compound	space group	case	method	remark	result	observed
A15 V3Ge	Pm-3n	+3.6% shear strain between [001] and [110]	HSE06	-	calculated band-gap energy 0.0 eV	unstrained V3Ge (Pm-3n): band gap 0 eV (a metal, no gap)
NaAgHgSiTe4	No. 82	-	HSE06	-	calculated band-gap energy 1.5 eV	-
Ge2MgS2Te	No. 156	-	PBEsol	-	conduction-band effective mass 0.15 m0	-
LiScAlBiO6	R3	+3% uniaxial strain along [1-100], other dimensions held	PBEsol	doubtful	static εr 17	-
NbTi2Ru3	No. 123	on the lattice of ZrTi2Ru3	r²SCAN	-	lowest zone-centre optic mode frequency (negative when imaginary) 100.3 cm⁻¹	-
tetragonal SrTiO3	I4/mcm	+2% uniaxial strain along [100], other dimensions held	rigid-ion Morse (force field)	doubtful	strain energy per atom 4.563 meV/atom; σ (uniaxial, tension positive) 5.916 GPa	-
AgAl7	Cmmm	-	HISS	-	near-Fermi-level density of states (DOS, window half-width ≈ 0.2 eV) 0.275 states/eV per atom	-
SrYNO	P4/mmm	-	r²SCAN	-	ΔEf -2.4 eV per atom	-